With PBEsol, we obtain for HfMoC (hafnium molybdenum carbide) [P3m1] a lowest Γ-point phonon frequency excluding acoustic modes (imaginary reported as negative) of 129.3 cm⁻¹, a ρph(300 K) in the ab plane of 103.2 μΩ cm, a phonon-induced electrical resistivity in the c direction at room temperature of 139.8 μΩ cm, an electron-phonon coupling strength λ of 0.637 and a mean free path le of conduction electrons at room temperature of 1.744 nm.

With PBE+SOC, we obtain for Rb [Im-3m] (+1.6% (001) biaxial strain) an in-plane ρ0 × λ (⊥ c) of 22.47 10⁻¹⁶ Ω m², a ρ × λ parallel to the c axis of 22.48 10⁻¹⁶ Ω m², a strain energy of 0.612 meV per atom and a direction-averaged in-plane stress σip (positive for tension) of 0.113 GPa.

In the lab, INa (Fm-3m) shows a band gap of 5.9 eV. With LDA, we obtain for B1 INa a calculated minimum direct band gap of 3.432 eV.

With PET-OMat-S (machine-learned potential), we obtain for intermetallic RhPtNiAl3 [P4mm] an average volume per atom of 13 Å3/atom.

When La (Fm-3m) at ambient pressure is measured, the volume is 37.30 Å³/atom (diffraction). Calculations on hcp La [P63/mmc] (under 2 GPa pressure) with r²SCAN+SOC yield an average volume per atom of 35 Å3/atom.

Calculations on Bi2ClLuO4 [P4/mmm] with PBEsol yield a calculated electronic band gap of 1.1 eV.

Calculations on NaLi2Sb (sodium lithium antimonide) [Fm-3m] with LDA yield an average volume per atom of 18 Å3/atom.

With LAK, we obtain for TiTaAl2 [P4/mmm] a DOS near EF (about ±0.2 eV) of 0.570 states/eV per atom.

As measured, LiAuSn (P63/mmc) has a = 4.671, c = 6.037 Å (diffraction). Calculations on intermetallic LiAuSn [P63/mmc] with r2SCAN yield an a of 4.686 angstrom, a c of 6.105 angstrom, a calculated density of 9.227 g/cm3 and a mean NN distance of 2.821 angstrom.

Calculations on CGe3 [P-4m2] with GFN1-xTB (tight binding) yield an elastic-constant Debye temperature TD of 377.2 K.

Experimentally, CaTe (Fm-3m) at ambient pressure has a volume of 31.93 Å³/atom (diffraction). With SevenNet-0+D3(BJ) (machine-learned potential), we obtain for rock salt CaTe (under 1.5 GPa pressure) an average volume per atom of 30 Å3/atom.

With revPBE+D3(BJ)+SOC, we obtain for Li3P (lithium phosphide) [Fm-3m] a CBM effective mass of 0.46 mₑ.

Calculations on VC2 (vanadium carbide) [P6/mmm] (cell parameters taken from VB2) with PBE (remark: without LO-TO splitting) yield a highest phonon wavenumber at q = 0 (without LO–TO splitting) of 387 cm⁻¹.

Measurements on Li3Sb (Fm-3m) find a smallest direct gap of 3.1 eV (film, optical). With GW (G0W0 from PBE), we obtain for cubic Li3Sb (+1% uniaxial deformation along [111]) a calculated minimum direct band gap of 3.033 eV.

Calculations on intermetallic MoCoNiCu [I-4m2] with PET-OMat-S (machine-learned potential) yield an average volume per atom of 12 Å3/atom.

As measured, AuK3O (Pm-3m) at ambient pressure has a volume of 28.78 Å³/atom (diffraction). Calculations on inverse perovskite AuK3O (under 1.5 GPa pressure) with PBEsol yield an average volume per atom of 27 Å3/atom.